crystal  symmetry  system  lab value  method  calculated direct band gap [eV]
wurtzite gallium phosphide  P6$_3$mc  -1.5% isotropic strain within the (0001) plane  GaP (P63mc): band gap 2.19 eV (nanostructure, film, 10 K, photoluminescence excitation)  GW (G₀W₀@PBEsol)  2.275